DFT results

| formula | space group | system | method | remark | top optical phonon [cm⁻¹] | lab value |
|---|---|---|---|---|---|---|
| Br6 F3 Lu2 Y1 | C2/m, monoclinic | +1% uniaxial strain along [001], other dimensions held | HSE06+D3(BJ) | without LO-TO splitting | 515 | - |
| Al4 As4 In1 P1 | R3m, rhombohedral | -0.75% uniaxial strain along [0001] | PBEsol | without LO-TO splitting | 431 | - |
| Cu1 Li1 Sb2 Sr2 | P-6m2, hexagonal | - | PET-MAD-S 1.6 (machine-learned potential) | without LO-TO splitting | 398 | - |
| C2 Zr3 | P-3m1, trigonal | - | PBEsol | without LO-TO splitting | 574 | - |
| F1 H2 K2 Rb1 | I4/mmm, tetragonal | -0.75% biaxial strain in the (001) plane | PBEsol | without LO-TO splitting | 731 | - |
| Ca3 Mg1 O4 | Cmmm, orthorhombic | - | PBEsol | without LO-TO splitting | 523 | - |
| As3 K1 Mg4 | P4/mmm, tetragonal | - | AM05 | without LO-TO splitting | 313 | - |
| Cs1 F6 Ga1 Sn1 | P1, triclinic | -3.6% uniaxial strain along [001] | PBEsol | without LO-TO splitting | 528 | - |
| In2 Te1 | Cmcm, orthorhombic | - | PBEsol | without LO-TO splitting | 111 | - |
| Ni2 Si2 Zr1 | I4/mmm, tetragonal | -1.2% biaxial strain in the (001) plane | HSE06 | without LO-TO splitting | 491 | - |
| Cd1 Hf1 N2 | R-3m, rhombohedral | -0.8% biaxial strain in the (0001) plane | r2SCAN | without LO-TO splitting | 624 | - |
| Nb4 Rh4 Sb1 Sn3 | P-43m, cubic | -0.5% biaxial strain in the (111) plane | PET-OMat-S (machine-learned potential) | without LO-TO splitting | 228 | - |
| Ba1 N8 O1 Si6 | Imm2, orthorhombic | - | r2SCAN | without LO-TO splitting | 1157 | - |
| Ga1 Ta1 | Cmcm, orthorhombic | - | r2SCAN | without LO-TO splitting | 302 | - |
| C4 Hf1 Si3 | R3m, rhombohedral | - | HSE06 | without LO-TO splitting | 904 | - |
| hexagonal MoTe2 | - | +1.2% shear strain between [11-20] and [0001] | vdW-DF-cx | without LO-TO splitting | 292 | unstrained MoTe2 (P63/mmc): highest zone-centre phonon 290 cm⁻¹ (micro-Raman) |
| InCuSe2 | R-3m | - | optPBE-vdW | without LO-TO splitting | 295 | InCuSe2 (I-42d): highest zone-centre phonon 212 cm⁻¹ (unpolarised far-infrared reflectivity) |
| beta-cristobalite SiO2 | I-42d, tetragonal | +4.5% biaxial strain in the (110) plane, other dimensions held | Tersoff (force field) | without LO-TO splitting | 1145 | unstrained SiO2 (P42/mnm): highest zone-centre phonon 966.2 cm⁻¹ (Raman) |
| Al1 Ga1 In2 P3 Sb1 | Cm, monoclinic | - | r2SCAN | without LO-TO splitting | 384 | - |
| TaVSn | Imma | - | MACE-MPA-0 (machine-learned potential) | without LO-TO splitting | 317 | - |
| Be1 Mg3 Se4 | I-42m, tetragonal | - | HSE06 | without LO-TO splitting | 461 | - |
| Co2 Ga1 Sc3 | P4/mmm, tetragonal | - | PBEsol | without LO-TO splitting | 305 | - |
| Ga2 O1 Ti6 | Fm-3m, cubic | - | MACE-MPA-0 (machine-learned potential) | without LO-TO splitting | 439 | - |
| Cs1 F3 Sr1 | R3c, rhombohedral | on the lattice of CsBaF3 | PBEsol | without LO-TO splitting | 347 | - |